Calculated properties

Calculations on MgZr2Rh [P4mm] (+1% uniaxial strain along [110]) with PET-OMAD-S (machine-learned potential) (remark: without LO-TO splitting) yield a highest-frequency Γ mode without LO–TO splitting of 301 cm⁻¹.

Calculations on Cu4 La1 Si4 Sr1 [Cmmm, No. 65] with WC yield an electronic DOS in a window of about ±0.4 eV centered on the Fermi energy of 0.323 states/eV per atom.

With LDA, we obtain for C1 Ge3 [R-3m, No. 166] an electronic DOS in a window of about ±0.2 eV centered on the Fermi energy of 0.093 states/eV per atom.

Calculations on Li2MgCl4 [Cmmm] with r²SCAN yield a static εr of 8.8.

Calculations on stibnite antimony trisulfide (+1.5% biaxial strain in the (001) plane) with PET-OMat-S+D3(BJ) (machine-learned potential) yield a strain energy per atom of 2.020 meV per atom and an average in-plane stress (σxx + σyy)/2 (tensile > 0) of 0.911 GPa.

Calculations on ditungsten boride [I4/mcm, No. 140] (+1.5% biaxial strain in the (110) plane) with PET-OMAD-S (machine-learned potential) yield a strain energy per atom of 9.363 meV per atom and an average in-plane stress (σxx + σyy)/2 (tensile > 0) of 8.136 GPa.

Calculations on Ge3 Si1 [C2/m, No. 12] with GGA-PBEsol yield a formation energy per atom of 0.01 eV/atom.

With non-SCC DFTB (tight binding), we obtain for 4H-SiC [P63mc] a volume per atom of 10.5 Å3/atom. When SiC (24-layer polytype, R3m) is measured, the volume is 10.37 Å³/atom (diffraction).

Calculations on Pt3Cd2 [P-3m1] with GGA-PBEsol yield an electrical resistivity at 300 K of 8.0 uOhm cm.

Calculations on InPt2Si2 [C2/m] with PET-OMAD-S (machine-learned potential) yield a bulk modulus B of 144 GPa.

Calculations on Hg1 Pb3 Te4 [C2/m, No. 12] with LAK (remark: doubtful: it includes the strain energy of another functional's geometry) yield a formation energy per atom of -0.26 eV/atom.

Calculations on Na2 Rb1 Se4 Ta1 [I-42m, No. 121] (at 8 GPa) with HSE06 yield a calculated minimum direct band gap of 2.686 eV.

With r²SCAN, we obtain for zirconium monogermanide [Fm-3m, No. 225] a crystallographic density Dx of 6.647 g/cm^3, a mean NN distance of 2.735 angstrom, a lattice parameter a of 5.471 angstrom and a Ge-site bond length averaged over the 6 nearest neighbours of 2.735 angstrom.

With GGA-PBEsol, we obtain for B1 In2 N4 Sc1 [C2/m, No. 12] (remark: without LO-TO splitting) a highest-frequency Γ mode without LO–TO splitting of 679 cm⁻¹.

Calculations on W8Pd [I4/mmm] with EAM (force field) yield a single-crystal elastic constant C44 of 145.7 GPa, a Poisson's ratio (Voigt–Reuss–Hill average) of 0.289, a polycrystalline P-wave velocity of 5.062 km/s, a speed of sound (shear waves, polycrystal) of 2.759 km/s and a Debye temperature from elastic constants of 362.9 K.

Calculations on Cd2 Hg1 S4 Zn1 [Cm, No. 8] with PET-OMat-S (machine-learned potential) yield a bulk modulus B of 55 GPa.

With HSE06, we obtain for InGa2P2As [I-4m2] (at 1.5 GPa) a calculated VBM–CBM gap of 1.76 eV.

With r²SCAN, we obtain for C4 Mo1 Si2 W1 [P3m1, No. 156] (-1% uniaxial strain along [0001]) a lowest zone-center optical phonon frequency (negative if imaginary) of 83.51 cm⁻¹.

Calculations on ZnInGaTeS3 [P1] with r²SCAN yield a harmonic average of the effective mass of holes over crystal directions of 0.378 mₑ, a highest phonon frequency at q = 0 for the cell used in the calculation of 330.0 cm⁻¹ and an enthalpy of mixing ΔH_mix from the I-4 end members ZnInGaTe4 and ZnInGaS4 of 25.03 meV per atom.

With r²SCAN, we obtain for Li1 Na1 Se1 [P4/nmm, No. 129] an average electron effective mass of 0.27 mₑ.

Calculations on La1 Lu1 O6 Y2 [Pm, No. 6] (-0.5% uniaxial strain along [100]) with r²SCAN yield a distance from yttrium to the furthest atom in its first coordination sphere of 2.548 angstrom and a mean transverse normal strain of 0.131 %.

With BEEF-vdW, we obtain for Ag1 Ni2 Sb1 [Fm-3m, No. 225] (on the lattice of Ni2CuSb) (remark: without LO-TO splitting) a highest-frequency Γ mode without LO–TO splitting of 230 cm⁻¹.

Calculations on F7 In1 Lu1 Y1 [Amm2, No. 38] with BEEF-vdW yield an average electron effective mass of 1.04 mₑ.

Calculations on Cd2SnO4 [C2/m] with PET-OMAD-S (machine-learned potential) yield a bulk modulus B of 83 GPa.